Computed values

Compound & Space group & System & Functional & Ionization energy [eV] & observed \\
\hline
ScKSeTe & R3m, #160 & (11-20) surface, 4.1 Å film & HSE03 & 5.4 & - \\
monoclinic ZrO2 & P21/c, #14 & (110) surface, 10.9 Å film & optPBE-vdW & 6.1 & - \\
Mg2AgAlSe4 & I-42m & (100) surface, 11.9 Å film & r2SCAN & 6.1 & - \\
TiSrO3 & R-3, #148 & (10-11) surface, 4.4 Å film & PBEsol & 5.0 & TiSrO3 (cubic perovskite, Pm-3m): ionisation energy 7.5 eV ((001) face, photoelectron spectroscopy) \\
Al4PAsSb2 & Cm, #8 & (010) surface, 10.4 Å film & PBEsol & 5.2 & - \\
CuGeAsSe & R3m, #160 & (11-20) surface, 3.9 Å film & r²SCAN+SOC & 5.3 & - \\
Au2RbAsS4 & I222, #23 & (001) surface, 8.6 Å film & PBEsol & 5.6 & - \\
IrTiO4 & I41md, #109 & (110) surface, 9.3 Å film & LDA & 6.9 & - \\